BeBr2 in Ibam by r2SCAN+D3(BJ) -> static k value 4.0
K2BiSbO6 in R3 by PBE -> static k value 8.9
rock-salt ZnO by PBEsol -> static k value 25.4 [observed: ZnO (wurtzite, P63mc): static permittivity 9]
chalcopyrite CuAlS2 in I-42d by PBE -> static k value 8.7 [observed: static permittivity 7.78 (average over crystal directions)]
MgGeO3 in C2/m by PBEsol -> static k value 13.7 [observed: MgGeO3 (Pbca): static permittivity 6.8 (polycrystal, microwave dielectric measurement)]
Mg3ZnSnSiO8 in R3m by r2SCAN -> static k value 10.6
ordered MgSn0.5Si0.25Ge0.25N2 in P1 by PBEsol -> static k value 9.8
ordered Ge2Sn0.5Si0.5N4 in R3m by PBEsol -> static k value 16.8
ordered Mg0.25Zn0.75F2 in Immm by PBEsol -> static k value 7.1
ZrSi2N4 in I-42d by PBE -> static k value 21.5
Hf3Si3N8 in R3 by PBEsol -> static k value 19.7
InAlO3 in R3c by PBEsol -> static k value 13.4